In2LiRu in Fm-3m, cubic by GGA-PBE => V/N 17.3 Å^3/atom [experimental value: volume 16.69 Å³/atom (diffraction)]
NaAcTc2O6 in R32 by r2SCAN+rVV10 => V/N 12.2 Å^3/atom
Th3P4-type Ti3N4 in I-43d by r²SCAN => V/N 9.1 Å^3/atom
Ag2IrCl6 in R-3 by r2SCAN+rVV10 => V/N 21.6 Å^3/atom
EuYbAs in I4/mmm by r²SCAN => V/N 27.2 Å^3/atom
Fe4Pd in R-3m, rhombohedral by r²SCAN => V/N 12.7 Å^3/atom
LiLa2BiI6 in Cm by r2SCAN+D4 => V/N 38.5 Å^3/atom
Sb2C6AsF9 in P1 by r2SCAN+rVV10 => V/N 13.8 Å^3/atom
CrHfO5Sc in Cc, monoclinic by GGA-PBE => V/N 11.9 Å^3/atom
Tl2HfI6 in P4/mnc by r2SCAN+rVV10 => V/N 39.0 Å^3/atom
Ag4Hf3O8 in R-3m by GGA-PBE => V/N 15.5 Å^3/atom
CoGaIr4W2 in P4/mmm, tetragonal by r²SCAN => V/N 14.2 Å^3/atom